- AuNa2 [I4/mcm]: LDA volume 23 Å3/atom; vs measured: volume = 25.31 Å³/atom (diffraction)
- FeNi2 [I4/mmm], (100) surface, 3.8 Å film: r2SCAN mean density of states in a window of roughly ±0.2 eV centred on E_F 0.898 states/eV per atom, spin polarization near the Fermi level -66.09 %, max. atomic spin moment m_s 3.134 Bohr magnetons
- B6N3AsP2 [P31m]: revPBE hole eff. mass (directional harmonic avg.) 0.350 m_0, enthalpy of mixing ΔH_mix from the P3m1 end members B2NP and B2NAs 0.171 meV atom⁻¹
- Pb2TeS [R-3m], (11-20) surface, 4.4 Å film: LDA (remark: doubtful: it includes the strain energy of another functional's geometry) surface formation energy 0.3 J m-2
- CuGaSSe [Cc], (010) surface, 3.8 Å film: PBEsol surface formation energy 0.4 J m-2
- Nb2CN [P-6m2]: PBEsol a-axis length 2.982 Å, c-axis length 5.693 Å, D_calc 8.025 g/cm³, average distance from each atom to its closest neighbor 2.231 Å, minimum interatomic distance 2.228 Å
- 3R-molybdenum diselenide, 2D sheet, 2L: PBE+D3(BJ) cleaving energy 0.6 J m-2
- Pb3Sn2Ge5 [C2]: r2SCAN (remark: doubtful: it includes the strain energy of another functional's geometry) E_f 0.2 eV atom⁻¹
- MoNbS4 [P-6m2], substitutional vanadium on the Nb site, 1 out of 4: r2SCAN+rVV10 (remark: doubtful: it includes the strain energy of another functional's geometry) substitution energy 0.2 eV
- ReMoS2Se2 [Cm], 2D sheet, 2L: LDA+SOC (remark: doubtful) work function Φ 4.3 eV
- Zr2HfCN2 [P3m1], neutral V_{C}, 24-atom supercell: r2SCAN mean density of states in a window of roughly ±0.4 eV centred on E_F 0.285 states/eV per atom
- TiZrHfN3(11-20) [P3m1], t_film = 9.4 Å: r2SCAN average distance from each atom to its closest neighbor 2.119 Å, z_max − z_min of the slab's atomic positions 7.850 Å, minimum interatomic distance 1.985 Å
- MoNbAs2 [P-3m1]: PBEsol mean density of states in a window of roughly ±0.4 eV centred on E_F 0.467 states/eV per atom
- SnAg3 [P-6m2], Bi_{Sn}, doped with 25% bismuth: r2SCAN+D3(BJ) mean density of states in a window of roughly ±0.4 eV centred on E_F 0.290 states/eV per atom
- YLuF6 [P2/m], Sc substituting for Y, 1 in 4: PBE calculated largest spacing between adjacent energy levels near the Fermi level 5.465 eV, calculated energy separation between the highest filled and lowest empty states 5.465 eV
- Ni3In2Sb2 [C2/m], (001) surface, 14.9 Å film: LDA calculated bandgap energy 0.0 eV
- cubic zirconium nitride(001), t_film = 13.7 Å: r2SCAN average distance from each atom to its closest neighbor 2.238 Å, z_max − z_min of the slab's atomic positions 11.57 Å, minimum interatomic distance 2.140 Å
- ZnS [I-4m2], neutral S vacancy, under -1% of biaxial strain in the (001) plane, 32-atom cell: HSE06@PBE calculated largest spacing between adjacent energy levels near the Fermi level 2.998 eV, calculated energy separation between the highest filled and lowest empty states 2.998 eV; vs measured: undoped ZnS (phase not stated): band gap = 3.68 eV (300 K)
- C40 vanadium disilicide(0001), t_film = 4.2 Å: PBE work function Φ 4.3 eV; vs measured: VSi2 (P6222): work function = 3.2 eV (298 K)
- hexagonal tungsten disilicide: LDA (remark: doubtful: it includes the strain energy of another functional's geometry) E_f -0.3 eV atom⁻¹; vs measured: WSi2 (MoSi2-type, C11b, I4/mmm): formation enthalpy = -92 kJ/mol (298 K)
- tetraindium tritelluride [R-3m], As_{In} (next to 6 Te), 1 out of 16: r2SCAN mean density of states in a window of roughly ±0.4 eV centred on E_F 0.375 states/eV per atom
- Ga6TeS2Se3, 2D sheet: PBEsol ionisation energy 5.8 eV
- FeS, sheet: r2SCAN calculated bandgap energy 0.0 eV
- PtSc2Li(110) [Fm-3m], t_film = 4.6 Å: PBEsol surface formation energy 1.3 J m-2
- ZrTi2Se4Te2 [C2/m]: r2SCAN+D3(BJ) calculated bandgap energy 0.0 eV
- WNbSe3Te [P3m1], Sb_{Se} (site 2 of 3), 1 out of 12: r2SCAN+D3(BJ) (remark: doubtful: the average over energy may be far from the value at the Fermi level itself, and can even change the other way) mean density of states in a window of roughly ±0.4 eV centred on E_F 0.406 states/eV per atom
- Si4Ge3Sn [P3m1], As_{Ge} (site 1 of 3), 1 out of 12: r2SCAN mean density of states in a window of roughly ±0.4 eV centred on E_F 0.157 states/eV per atom
- WMoGe2Si2 [P4mm], (110) surface, 9.3 Å film: PBE average distance from each atom to its closest neighbor 2.567 Å, z_max − z_min of the slab's atomic positions 7.323 Å, minimum interatomic distance 2.513 Å
- Cu2InAl3 [Fmm2], (110) surface, 8.6 Å film: PBEsol surface formation energy 1.1 J m-2
- Na2K3Cl5 [Immm]: PBEsol (remark: without LO-TO splitting) highest optical phonon frequency at Γ 203 cm^-1
- zinc-blende AlAs [F-43m]: PBEsol isotropic shear modulus μ (Hill approximation) 39.45 GPa, polycrystalline Young's modulus (Hill) 100.2 GPa, elastic constant C11 107.9 GPa, elastic constant C12 54.59 GPa, elastic constant C44 51.32 GPa, Voigt-Reuss-Hill Poisson ratio ν_VRH 0.269; vs measured: shear modulus = 42.4 GPa, Young's modulus = 116 GPa, C11 = 119 GPa (zincblende, 298 K), C12 = 57.2 GPa (zinc blende, 300 K), C44 = 59.5 GPa (zinc blende, 300 K), Poisson's ratio = 0.26 (zincblende)
- WNb(010) [Cmmm], t_film = 13.5 Å: r2SCAN+SOC surface formation energy 2.8 J m-2